Simulation summary

Mg4 S1 Se4 Sn1 (R3m) was studied in HSE06 hybrid DFT, where its calculated minimum direct band gap equals 2.047 eV and its reciprocal of the direction-averaged inverse hole effective mass equals 0.662 mₑ.
Within GGA-PBEsol, Mg2Cd2HgSeTe4 (Cm) (-3% biaxial strain in the (010) plane, other dimensions held) is found to have a calculated minimum direct band gap of 0.845 eV.
Ba2 O7 Ta2 (Imma) ([001], [010] shear strain component = +2.4%) was studied in HSE06 hybrid DFT, where its calculated minimum direct band gap equals 4.730 eV, its strain energy per atom equals 2.693 meV per atom and its shear component of the stress tensor equals 2.437 GPa.
Pb3Zr2SnO9 (P3m1) was studied in M06-SX, where its calculated minimum direct band gap equals 4.484 eV.
Within DD-r2SCANH+SOC, LaHfSbO6 (P312) is found to have a calculated minimum direct band gap of 6.465 eV.
Within rVV10, Ba3 O9 Sc4 (R$\bar{3}$) is found to have a calculated minimum direct band gap of 3.651 eV.
S1 Sb4 Se4 Te1 (P2/m) ((001) plane strained biaxially by -0.5%) was studied in HSE06+D3(BJ), where its calculated minimum direct band gap equals 0.163 eV, its strain energy per atom equals 0.396 meV per atom and its mean in-plane normal stress in the tension-positive convention equals -0.492 GPa.
zirconium disulphide (P6$_{3}$mc) (+3% axial strain along [11$\bar{2}$0] at fixed cross-section) was studied in HSE06+D3, where its calculated minimum direct band gap equals 2.379 eV, its strain energy per atom equals 8.134 meV per atom and its stress along the uniaxial loading direction (positive for tension) equals 3.740 GPa.
Rb3KSe2 (P-4m2) was studied in MS2, where its calculated minimum direct band gap equals 2.290 eV.
Within r2SCAN meta-GGA, chalcopyrite MgSiN2 (I-42d) is found to have a calculated minimum direct band gap of 4.280 eV. As measured, MgSiN2 (Pna21) has a smallest direct gap of 6.35 eV (film, optical transmittance).
Ir1 Rb1 S2 (R-3m, #166) (on the lattice of CsIrS2) was studied in SOGGA, where its calculated minimum direct band gap equals 1.294 eV.
Within HSE03, Au1 Bi1 O1 Se1 (Cmme) (lattice parameters set to YAuOSe values) is found to have a calculated minimum direct band gap of 0.703 eV.
BaSi2 (P4332) (+1.5% uniaxial strain along [001], other dimensions held) was studied in GW (G0W0@r2SCAN) (remark: doubtful), where its calculated minimum direct band gap equals 0.338 eV. Measurements on BaSi2 (Pnma) find a smallest direct gap of 1.39 eV (film, 500 nm, 295 K, direct absorption edge from photocurrent spectrum).
CsSnH (Ama2) was studied in GGA-PBEsol, where its calculated minimum direct band gap equals 0.740 eV.
Within HSE06+D3(BJ), 4H-stannic sulfide is found to have a calculated minimum direct band gap of 2.419 eV. As measured, SnS2 (P-3m1) has a smallest direct gap of 2.88 eV (optical measurement).
Ag1 I6 In1 Na1 Y1 (R3) ((0001) plane strained biaxially by +1%) was studied in MN15, where its calculated minimum direct band gap equals 4.715 eV.
Within SG4, Ba1 Pb1 Se2 (P6$_{3}$/mmc) is found to have a calculated minimum direct band gap of 1.220 eV.
Within GGA-PBEsol, Cu1 Mg1 Rb1 Se2 (P2/c) (lattice parameters set to KMgCuSe$_{2}$ values) is found to have a calculated minimum direct band gap of 2.115 eV.
ordered Cd$_{0.75}$Hg$_{0.25}$S (Cmmm) was studied in HSE06 hybrid DFT, where its calculated minimum direct band gap equals 0.754 eV.
wurtzite-derived Zn$_{2}$PN$_{3}$ ((010) plane strained biaxially by -2%) was studied in r2SCAN meta-GGA, where its calculated minimum direct band gap equals 3.950 eV.
ordered SnS$_{0.8}$Te$_{0.2}$ (C2/m) (lattice parameters set to Pb$_{5}$S$_{4}$Te values) was studied in HSEsol (remark: doubtful: the gap is so narrow that the bands may be crossed or inverted), where its calculated minimum direct band gap equals 0.041 eV.
Ca1 O3 Pd1 (P6$_{3}$mc) was studied in DSH, where its calculated minimum direct band gap equals 4.926 eV.
Within LDA+SOC, Li1 P1 Rh1 Sc1 (F$\bar{4}$3m) is found to have a calculated minimum direct band gap of 1.009 eV.
Ga3AlPAs3 (Pmm2) (-1.5% biaxial strain in the (001) plane) was studied in HSE06 hybrid DFT, where its calculated minimum direct band gap equals 1.974 eV.
Within HSE12, Al1 As1 Ga2 P2 (Imm2) ((010) plane strained biaxially by +2%) is found to have a calculated minimum direct band gap of 2.556 eV.
Cs1 K1 Rb2 S2 (P$\bar{4}$m2) ([100] axis strained uniaxially by +1.2%) was studied in DSH, where its calculated minimum direct band gap equals 4.425 eV.
C1 N1 (Pnnm) ((010) plane strained biaxially by -1.5%) was studied in mBEEF, where its calculated minimum direct band gap equals 5.313 eV.
Within HLE17, Li1 Pb1 Ru1 Ta1 (F$\bar{4}$3m) is found to have a calculated minimum direct band gap of 1.190 eV.
Within r2SCAN meta-GGA, ordered Ge$_{0.25}$Si$_{0.75}$ (P2/m) ((010) plane strained biaxially by -0.5%) is found to have a calculated minimum direct band gap of 0.510 eV.
Within LMBJ, 1T-hafnium(IV) sulfide (P = 1.5 GPa) is found to have a calculated minimum direct band gap of 2.544 eV.
Within HISS, boron nitride (Fmm2) is found to have a calculated minimum direct band gap of 6.731 eV. In the lab, BN (hexagonal (layered), P63/mmc) shows a smallest direct gap of 6.42 eV (film, 300 K, photocurrent excitation spectroscopy).
Within HSE06 hybrid DFT, indium gallium zinc oxide (R3m) ((0001) plane strained biaxially by +1%) is found to have a calculated minimum direct band gap of 2.947 eV. In experiments on unstrained InGaZnO4 (R-3m), the band gap is 3.5 eV (single crystal).